DFT results

rVV10 gives Sn3S2Se2Te2 in P3m1 a bulk modulus of 31 GPa. PET-OMat-S (machine-learned potential) gives ordered Mg0.4Zn0.6S0.8Se0.2 in Imm2 a bulk modulus of 60 GPa. PET-MAD-S 1.6 (machine-learned potential) gives Ga3Al4P6As in R3m a bulk modulus of 77 GPa. DFT (PBEsol) gives BeHgZnSe3 in Imm2 a bulk modulus of 64 GPa. SevenNet-l3i5 (machine-learned potential) gives AgCu2SbS4 in I-42m a bulk modulus of 64 GPa. MACE-MPA-0 (machine-learned potential) predicts that BGe2P in I-42d has a bulk modulus of 114 GPa. rVV10 gives ordered TiW0.5Mo0.5SSe3 in Pmm2 a bulk modulus of 47 GPa. DFT (PBEsol) gives Mg2GaSi in Amm2 a bulk modulus of 60 GPa. MACE-MPA-0 (machine-learned potential) gives Mo4SnPN2 in P-6m2 (remark: doubtful: it relaxed to a cell whose proportions differ from the given one's by over 8%) a bulk modulus of 137 GPa. PET-OMat-S (machine-learned potential) gives MgNbRh2 in P4/mmm a bulk modulus of 130 GPa. DFT (PBEsol) gives ordered MoAs0.25P1.75 in P3m1 a bulk modulus of 149 GPa. HSE06+D3(BJ) predicts that Pt3SO5 in R3 has a bulk modulus of 85 GPa. SevenNet-l3i5 (machine-learned potential) predicts that NbNi2Si3 in P-4m2 has a bulk modulus of 163 GPa. SevenNet-l3i5 (machine-learned potential) predicts that YCuIn5 in P4/mmm has a bulk modulus of 51 GPa. MACE-MPA-0 (machine-learned potential) predicts that HfMn3P2 in I4mm has a bulk modulus of 146 GPa. PET-OMat-S (machine-learned potential) predicts that WRu2Zn in P4/mmm has a bulk modulus of 219 GPa. DFT (r2SCAN) gives ordered CaZn2Al1.5Ga0.5 in C222 a bulk modulus of 68 GPa. PET-OMAD-S (machine-learned potential) predicts that alpha-Sn has a bulk modulus of 42 GPa. When Sn (Fd-3m) is measured, the bulk modulus is 43 GPa (diamond cubic (alpha)). PET-OMAD-S (machine-learned potential) gives Hf2S in P-3m1 a bulk modulus of 128 GPa. DFT (PBEsol) gives AuIn2Ga in R3m a bulk modulus of 59 GPa. MACE-MPA-0 (machine-learned potential) gives TiAuZn in P63/mmc a bulk modulus of 128 GPa. DFT (PBEsol) gives ordered In0.75Ga0.25P0.25Sb0.75 in R3m a bulk modulus of 49 GPa. DFT (PBEsol) predicts that CaYRu2Si2 in P4mm has a bulk modulus of 93 GPa. DFT (PBEsol) predicts that Na2LiInBrCl5 in P1 has a bulk modulus of 15 GPa. DFT (PBEsol) gives Mo2RhC in P63/mmc a bulk modulus of 280 GPa. DFT (PBEsol) predicts that Nb2Co5Ni in Cmmm has a bulk modulus of 233 GPa. PET-OMat-S (machine-learned potential) predicts that Pt3GeSi2 in Cm has a bulk modulus of 125 GPa. DFT (PBEsol) gives CaY2Cu in P4/mmm a bulk modulus of 41 GPa. MACE-MPA-0 (machine-learned potential) predicts that NaSr2InI4Br2 in P1 has a bulk modulus of 15 GPa. DFT (PBEsol) gives CuAu-type CuInS2 a bulk modulus of 76 GPa. Experimentally, CuInS2 (I-42d) has a bulk modulus of 75 GPa. DFT (PBEsol) predicts that VSi5C6 in P3m1 has a bulk modulus of 216 GPa. DFT (PBEsol) predicts that HfTiMnPt in P4mm has a bulk modulus of 197 GPa.